Task: estimate the rigid-ion Morse (force field) result for SnGeSi2O8 (Pm) (-1.5% biaxial strain in the (001) plane).
Answer: V/N 9 Å^3/atom

Task: estimate the ADP (force field) result for Nb3Zr (Cmmm) (-1.2% biaxial strain in the (001) plane) (remark: doubtful: it relaxed to a cell whose proportions differ from the given one's by over 8%).
Answer: V/N 19 Å^3/atom

Q: What does GFN1-xTB (tight binding) give for Ni2CoSi6 (I4/mmm) (+0.5% biaxial strain in the (110) plane) (remark: doubtful: it relaxed to a cell whose proportions differ from the given one's by over 8%)?
A: The V/N is 15 Å^3/atom.

Task: estimate the PET-OMat-S+D3(BJ) (machine-learned potential) result for ordered In0.25Ga0.75N (Amm2) (-1% biaxial strain in the (010) plane).
Answer: V/N 12 Å^3/atom

Q: What does RPBE give for CsScMoWO8 (P3m1)?
A: The V/N is 23 Å^3/atom.

Task: estimate the PBEsol result for Ni3CoTi2Si6 (Amm2) (+2% uniaxial strain along [001]).
Answer: V/N 14 Å^3/atom

Task: estimate the LDA result for Sn2GeC (P-4m2).
Answer: V/N 22 Å^3/atom

Experimentally, unstrained Ga2IrLi (Fm-3m) has a volume of 13.53 Å³/atom (diffraction).
Task: estimate the r2SCAN result for Heusler Ga2IrLi (-3% biaxial strain in the (001) plane).
Answer: V/N 14 Å^3/atom

Measurements on GaInO3 (P63/mmc) find a volume of 11.42 Å³/atom (diffraction).
Q: What does PBEsol give for GaInO3 (R3m)?
A: The V/N is 12 Å^3/atom.

Q: What does PBE give for NiFeSi2O6 (R-3) (+2% biaxial strain in the (0001) plane)?
A: The V/N is 11 Å^3/atom.

Task: estimate the PBEsol result for ordered In0.5Ga0.5Te (R-3m).
Answer: V/N 27 Å^3/atom

Task: estimate the PET-OMAD-S (machine-learned potential) result for ordered Sn0.125Si0.875 (Cm) (+4.5% uniaxial strain along [100]).
Answer: V/N 22 Å^3/atom